DFT results

Crystal, Symmetry, Functional, Remark, Result, experiment
cubic GaSb, -, r2SCAN, -, highest zone-center phonon frequency with LO-TO splitting 232 cm-1; ω_LO(q → 0) 232 cm-1, "zone-centre LO phonon = 7.19 THz, or 240 cm⁻¹ (cubic)"
Rb2CO3, P21/c, HSE06, -, a-axis length 5.902 Å; lattice parameter b 10.055 Å; c-axis length 7.620 Å; interaxial angle β 96.01 degrees, -
Ga1 Y1, Cmcm, rev-vdW-DF2, -, cell volume per atom 23.6 A^3/atom, volume = 23.79 Å³/atom (diffraction)
Ga2 Ru1, Fddd, OFR2, -, ΔE_f -0.40 eV atom⁻¹, "formation enthalpy = -123 kJ/mol, or -0.4249 eV/atom (powder, high-temperature direct synthesis calorimetry)"
orthorhombic perovskite SmFeO₃, -, r²SCAN+D3, in its own antiferromagnetic order; 4f moments left out, net magnetization 0.00 Bohr magnetons per atom, "saturation moment per atom = 0.0082 μB (orthoferrite, in a saturating field, weak ferromagnetic moment of canted antiferromagnet)"
orthorhombic ZnSb, Pbca, BEEF-vdW, -, ΔE_f -0.04 eV atom⁻¹, "formation enthalpy = -15.8 kJ/mol (at 298 K, by drop solution calorimetry)"
Ni3Sn-type LaAl3, P63/mmc, PBE, -, ΔE_f -0.45 eV atom⁻¹, "formation enthalpy = -176 kJ/mol (powder, direct calorimetry)"
C2 K2 Mg1 O6, R3̄m, B3LYP, -, ΔE_f -2.04 eV atom⁻¹, -
xenotime TbPO₄, -, BEEF-vdW, -, elastic stiffness coefficient c33 343 GPa; elastic stiffness coefficient c44 68.0 GPa; elastic stiffness coefficient c66 16.0 GPa, -
antifluorite Li₂O, -, vdW-DF2, -, a-axis length 4.645 Å, a = 4.628 Å (antifluorite)
scheelite-type NaIO4, I41/a, revPBE, -, cell volume per atom 16.6 A^3/atom, volume = 14.18 Å³/atom (diffraction)
wolframite-type MnMoO4, P2/c, BLYP, -, ΔE_f -1.99 eV atom⁻¹, "MnMoO4 (C2/m): formation enthalpy = -1190 kJ/mol, or -2.06 eV/atom (298 K, thermochemical tables)"
C6 Cr23, Fm3̄m, r2SCAN, -, m_spin(Cr) 2.24 μ_B, -
NaBO2, R-3c, rVV10, -, a-axis length 11.934 Å; c-axis length 6.358 Å, "a = 11.925, c = 6.439 Å (X-ray diffraction)"
andradite (Ca₃Fe₂Si₃O₁₂), -, BEEF-vdW, -, ΔE_f -2.60 eV atom⁻¹, "formation enthalpy = -5778.1 kJ/mol, or -2.9943 eV/atom (andradite, 298.15 K)"
half-Heusler TiNiSn, -, HSEsol, -, bulk modulus K 152 GPa, bulk modulus = 124.9 GPa